{"formula": "AlMg2NaS4", "sg": "I-42m", "case": "(100) face, 15.0 Å film", "xc": "HSE06", "electron affinity [eV]": 3.55}
{"formula": "TiTaIr2", "sg": "P4/mmm", "case": "Nb substituting for Ta, 1 in 8", "xc": "LDA", "remark": "doubtful: it includes the strain energy of another functional's geometry", "substitution energy [eV]": 0.08}
{"formula": "In2TeSe", "sg": "R-3m", "case": "P substituting for Se, 1 in 7", "xc": "mBEEF", "density of states within about 0.4 eV of the Fermi level [states/eV per atom]": 0.430}
{"formula": "Al2Ga4N5P", "sg": "Cm", "case": "sulfur atom occupying a phosphorus lattice site (S_P), 1 in 6", "xc": "r2SCAN", "lattice constant a [Å]": 12.15, "lattice constant b [Å]": 3.269, "lattice constant c [Å]": 7.780, "mean distance from the doped site to its 4 nearest neighbours [Å]": 2.265, "change in volume per atom [%]": 0.300}
{"formula": "Cu2AgRu", "sg": "P3m1", "case": "(11-20) face, 8.0 Å film", "xc": "r2SCAN", "density of states within about 0.2 eV of the Fermi level [states/eV per atom]": 0.580, "spin polarisation near the Fermi level [%]": -2.63}
{"formula": "NiCo2Rh", "sg": "P4mm", "xc": "PBEsol", "lowest optical phonon at the zone centre (negative if imaginary) [cm⁻¹]": 137.4}
{"formula": "Ba2SnTe3", "sg": "P-3m1", "case": "neutral Te vacancy (next to 3 Ba and 3 Sn), 24-atom cell", "xc": "HSE06", "calculated widest gap near the Fermi level [eV]": 0.943, "calculated gap between filled and empty levels [eV]": 0.943}
{"formula": "W2Co3Ni3", "sg": "R32", "xc": "WC", "calculated band gap [eV]": 0.00}
{"formula": "AlTi3O", "sg": "Cmcm", "case": "neutral missing titanium atom (v_Ti) (15-fold site), 30-atom cell, from the pure elements", "xc": "r2SCAN", "formation energy [eV]": 2.31}
{"formula": "yttrium tetraboride", "sg": "P4/mbm", "case": "lanthanum atom occupying an yttrium lattice site (La_Y), 1 in 8", "xc": "r2SCAN+SOC", "density of states within about 0.4 eV of the Fermi level [states/eV per atom]": 0.115}
{"formula": "Mg7InCu2Ga2", "sg": "P1", "case": "middle pair", "xc": "r2SCAN+rVV10", "density of states within about 0.4 eV of the Fermi level [states/eV per atom]": 0.337}
{"formula": "shandite-type Sn2Co3Se2", "xc": "PBEsol", "density of states within about 0.4 eV of the Fermi level [states/eV per atom]": 0.645, "spin polarisation near the Fermi level [%]": 7.92, "largest spin moment on one atom [μB]": 0.290}
{"formula": "Sn6Pb2Se7S", "sg": "Cm", "xc": "SOGGA", "remark": "doubtful: it includes the strain energy of another functional's geometry", "energy of mixing from PbSn3S4 and PbSn3Se4 in the Pm structure [meV/atom]": 3.444}
{"formula": "AgMgRbTe2", "sg": "I-4m2", "case": "(100) face, 6.7 Å film", "xc": "HSE06", "ionization energy [eV]": 4.09}
{"formula": "NbScSi", "sg": "I4/mmm", "xc": "HISS", "calculated band gap [eV]": 0.00}
{"formula": "Ga4Si2SeS", "sg": "I-4", "xc": "PBEsol", "formation energy [eV per atom]": -0.23}
{"formula": "Ta2Nb2CN3", "sg": "P-3m1", "case": "(11-20) surface, 7.7 Å film", "xc": "HSE06", "calculated band gap [eV]": 0.00}
{"formula": "L12 PtFe3", "sg": "Pm-3m", "observed": "ordered moment = 2.7 μB (for Fe)", "xc": "HSE06", "largest spin moment on one atom [μB]": 3.314}
{"formula": "OsBaF6", "sg": "R-3m", "case": "potassium atom occupying a barium lattice site (K_Ba), 1 in 4", "xc": "r2SCAN+D3(BJ)-ATM", "net spin moment of the cell [μB]": 9, "largest spin moment on one atom [μB]": 1.330}
{"formula": "Au3Sb2", "sg": "Ibam", "case": "(010) face, 17.0 Å film", "xc": "LDA", "work function [eV]": 4.64}
{"formula": "MgP2", "sg": "Pna2_1", "case": "neutral missing phosphorus atom (v_P) (site 2 of 2), 48-atom cell, Mg-rich", "xc": "r2SCAN", "formation energy [eV]": 1.82}
{"formula": "Cd3ZnTe4", "sg": "P-43m", "xc": "PBEsol", "electron effective mass [electron masses]": 0.06}
{"formula": "IrCuIn4", "sg": "Fmmm", "case": "Ag substituting for Cu, 1 in 4", "xc": "LDA", "remark": "doubtful: it includes the strain energy of another functional's geometry", "substitution energy [eV]": -0.07}
{"formula": "AlTiO3", "sg": "Pnma", "xc": "SCAN+rVV10", "largest spin moment on one atom [μB]": 0.922}
{"formula": "Ni5Ba6O15", "sg": "R32", "xc": "HSE06", "remark": "doubtful: it includes the strain energy of another functional's geometry", "formation energy [eV per atom]": -1.86}
{"formula": "beta-divanadium pentoxide", "sg": "P2_1/m", "observed": "V2O5 (Pmmn): optical gap = 2.31 eV (powder, diffuse reflectance)", "xc": "GW (G0W0@r2SCAN)", "calculated widest gap near the Fermi level [eV]": 2.945, "calculated gap between filled and empty levels [eV]": 2.945}
{"formula": "CuCo2MnN", "sg": "P2/m", "case": "zinc atom occupying a copper lattice site (Zn_Cu), 1 in 6", "xc": "HSE06", "density of states within about 0.4 eV of the Fermi level [states/eV per atom]": 0.192, "spin polarisation near the Fermi level [%]": -51.60, "net spin moment of the cell [μB]": 43.16, "largest spin moment on one atom [μB]": 3.588}
{"formula": "Rh2MoTi3", "sg": "P-3m1", "case": "(10-10) face, 3.8 Å film", "xc": "r2SCAN", "mean distance to the nearest neighbour [Å]": 2.407, "distance between the film's outermost nuclei [Å]": 2.305, "shortest distance between two atoms [Å]": 2.306}
{"formula": "MoTa2O6", "sg": "C2/m", "xc": "PBEsol", "magnetic moment [μB per atom]": 0.27}
{"formula": "GaCo3Mg2", "sg": "R-3m", "xc": "HSE06", "density of states within about 0.4 eV of the Fermi level [states/eV per atom]": 0.270, "spin polarisation near the Fermi level [%]": 0.87, "largest spin moment on one atom [μB]": 1.987}
{"formula": "CsCl-type rhodium aluminide", "xc": "r2SCAN", "Poisson's ratio (Hill average)": 0.276, "longitudinal speed of sound in a polycrystal [km/s]": 6.712, "transverse speed of sound in a polycrystal [km/s]": 3.734, "elastic Debye temperature [K]": 523.9}
{"formula": "Ti4HfC5", "sg": "I4/m", "case": "scandium atom occupying a titanium lattice site (Sc_Ti), 1 in 12", "xc": "r2SCAN+SOC", "density of states within about 0.4 eV of the Fermi level [states/eV per atom]": 0.155}